{"formula": "(0001) β-Si₃N₄ surface", "case": "5.8 Å film", "xc": "PBE", "ionisation energy [eV]": 6.2}
{"formula": "zinc-blende GaP", "sg": "F-43m", "case": "(110) surface, 15.6 Å film", "observed": "ionisation energy 6.01 eV ((110) face)", "xc": "PBEsol+SOC", "ionisation energy [eV]": 5.3}
{"formula": "CrCsS₂", "sg": "R3̄m", "case": "point defect P_{S}, 1 in 14", "xc": "r2SCAN", "total spin magnetic moment of the cell [Bohr magnetons]": 20, "maximum site-projected spin moment [Bohr magnetons]": 2.882}
{"formula": "Al₂NiRu", "sg": "P4/mmm", "xc": "PBEsol", "atomic volume [Å^3/atom]": 13}
{"formula": "(112̄0) SnMgSSe surface", "sg": "R3m", "case": "3.9 Å film", "xc": "LDA", "mean nearest-neighbour distance [Å]": 2.480, "film thickness measured between the outermost atomic centers [Å]": 2.032, "shortest interatomic distance [Å]": 2.413}
{"formula": "MoCrSi2", "sg": "P21", "case": "(001) surface, 14.1 Å film", "xc": "LDA", "density of states N(E) averaged over approximately E_F ± 0.2 eV [states/eV per atom]": 0.847}
{"formula": "epsilon-GaTe", "case": "ultrathin sheet, 3 layers", "observed": "GaTe (C2/m): ionisation energy 4.95 eV", "xc": "rev-vdW-DF2", "ionisation energy [eV]": 4.9}
{"formula": "GaAlPSb", "sg": "Pmm2", "case": "neutral Sb vacancy, 32-atom cell, from the pure elements", "xc": "PBE", "defect formation enthalpy ΔH_f [eV]": 2.0}
{"formula": "Ga₂BiScO₆", "sg": "R3", "xc": "MACE-MPA-0 (machine-learned potential)", "formation energy per atom [eV/atom]": -2.2}
{"formula": "(010) W₂GeSi₃ surface", "sg": "Cmmm", "case": "7.9 Å film", "xc": "PBEsol", "work function φ [eV]": 4.5}
{"formula": "CrB-type VB", "sg": "Cmcm", "case": "(001) surface, 7.4 Å film", "xc": "PBE", "density of states N(E) averaged over approximately E_F ± 0.2 eV [states/eV per atom]": 0.425}
{"formula": "(112̄0) TiSiC₂ surface", "sg": "P6₃mc", "case": "6.4 Å film", "xc": "PBEsol", "E_surf [J m-2]": 2.2}
{"formula": "Pt₄ZrHf₃Ge₄", "sg": "P4̄3m", "xc": "PET-OMat-S (machine-learned potential)", "polycrystalline shear modulus in the Voigt-Reuss-Hill approximation [GPa]": 56.68, "E_VRH [GPa]": 150.4, "highest zone-center phonon frequency of the computed cell [cm-1]": 222.7, "mixing energy relative to ZrPtGe and HfPtGe in the F4̄3m structure [meV/atom]": -0.585, "Voigt-Reuss-Hill Poisson ratio ν_VRH": 0.327, "polycrystalline P-wave velocity [km/s]": 4.299}
{"formula": "(100) orthorhombic ZnGeN₂ surface", "sg": "Pna2₁", "case": "13.6 Å film", "xc": "HSE06@PBE", "ionisation energy [eV]": 6.4}
{"formula": "Sn₃In", "sg": "Fm3̄m", "xc": "PBEsol", "remark": "doubtful", "density of states N(E) averaged over approximately E_F ± 0.4 eV [states/eV per atom]": 0.571}
{"formula": "WSeTe", "sg": "P3̄m1", "case": "ultrathin sheet, 4 layers", "xc": "HSE06@PBE", "calculated energy band gap [eV]": 1.2}
{"formula": "Ge₂Si₃", "sg": "C2/m", "xc": "PBEsol", "minimum interatomic distance excluding H atoms [Å]": 2.353}
{"formula": "AgCs₅S₃", "sg": "P6̄2m", "xc": "PBEsol+D3", "CBM effective mass [m0]": 0.35}
{"formula": "In₂Sc₄Y₂CN₇", "sg": "Fdd2", "case": "far pair", "xc": "PBE", "remark": "doubtful: the moment doesn't fit the electron count, so bands are partly filled on this k-mesh", "total spin magnetic moment of the cell [Bohr magnetons]": 0.857, "maximum site-projected spin moment [Bohr magnetons]": 0.115}
{"formula": "(0001) SnFe₃ surface", "sg": "P6₃/mmc", "case": "6.4 Å film", "xc": "PBEsol", "maximum site-projected spin moment [Bohr magnetons]": 2.299}
{"formula": "Zn₃CdO₄", "sg": "P3m1", "case": "point defect Ga_{Zn} (site 2 of 3), 1 in 12", "xc": "LDA", "remark": "doubtful: it includes the strain energy of another functional's geometry", "substitution energy [eV]": -0.7}
{"formula": "Ga₃ScN₄", "sg": "Pm3̄m", "xc": "LDA", "remark": "doubtful: it includes the strain energy of another functional's geometry", "formation energy per atom [eV/atom]": -0.8}
{"formula": "(101̄1) Al₂SrSi₂ surface", "sg": "P3̄m1", "case": "13.0 Å film", "xc": "r2SCAN", "work function φ [eV]": 3.5}
{"formula": "LiNa₃S₄", "sg": "P6̄m2", "xc": "PBEsol", "formation energy per atom [eV/atom]": -0.9}
{"formula": "diaspore (HAlO₂)", "sg": "Pnma", "case": "(010) facet, 7.1 Å film", "observed": "HAlO2 (boehmite, Cmcm): mean surface energy 0.5 J/m²", "xc": "PBEsol", "E_surf [J m-2]": 1.8}
{"formula": "Bi₂SrO₆", "sg": "P3̄1m", "xc": "HSE06", "calculated minimum direct band gap [eV]": 2.908}
{"formula": "NiFe₃As₂", "sg": "Pmn2₁", "xc": "MACE-MPA-0 (machine-learned potential)", "formation energy per atom [eV/atom]": -0.1}
{"formula": "(112̄0) beta-MoB₂ surface", "sg": "R3̄m", "case": "7.5 Å film", "xc": "PBEsol", "density of states N(E) averaged over approximately E_F ± 0.2 eV [states/eV per atom]": 0.450}
{"formula": "Sc₂Ge₂Te₅", "sg": "P3̄m1", "case": "point defect Br_{Te} (next to 6 Ge), 1 in 20", "xc": "LDA", "remark": "doubtful: it includes the strain energy of another functional's geometry", "substitution energy [eV]": 0.1}
{"formula": "Ga₃InAs₂Sb₂", "sg": "R3m", "xc": "PBE", "a-axis lattice constant [Å]": 4.315, "length of lattice vector c [Å]": 42.26}
{"formula": "(010) IrTe₂ surface", "sg": "C2/m", "case": "4.0 Å film", "observed": "IrTe2 (P-3m1): work function 5.3 eV (single crystal, (001) face, 298 K, photoemission secondary-electron edge)", "xc": "PBEsol", "work function φ [eV]": 4.4}
{"formula": "Rh2P", "sg": "Fm-3m", "case": "(111) surface, 19.0 Å film", "xc": "PBEsol", "density of states N(E) averaged over approximately E_F ± 0.2 eV [states/eV per atom]": 0.341}